First-principles data

| Compound | Symmetry | System | lab value | Method | Volume per atom [A^3/atom] |
|---|---|---|---|---|---|
| orthorhombic TaPd5 | Cmmm, no. 65 | +0.8% (010) biaxial strain | - | DFT-PBEsol | 15.0 |
| tetragonal RhNiZn2 | I4/mmm, no. 139 | - | - | DFT (r2SCAN) | 12.5 |
| RbNaMg2P2 | P4mm | - | - | PBEsol+D3(BJ) | 23.1 |
| SrNi2As2 | P-3m1 | - | - | AM05 | 18.8 |
| rhombohedral SrSe | R3m, no. 160 | - | SrSe (Fm-3m): volume 30.23 Å³/atom (diffraction) | vdW-DF-cx | 30.4 |
| rhombohedral ordered MgSe0.5Te0.5 | R3m, no. 160 | -2.4% (0001) biaxial strain | - | DFT (r2SCAN) | 28.9 |
| CaLa2Zn3 | P4/mmm | - | - | PET-MAD-S 1.6 (machine-learned potential) | 25.8 |
| tetragonal Ti2Sn | I4/mmm, no. 139 | - | Ti2Sn (P63/mmc): volume 17.81 Å³/atom (diffraction) | MACE-MPA-0 (machine-learned potential) | 18.3 |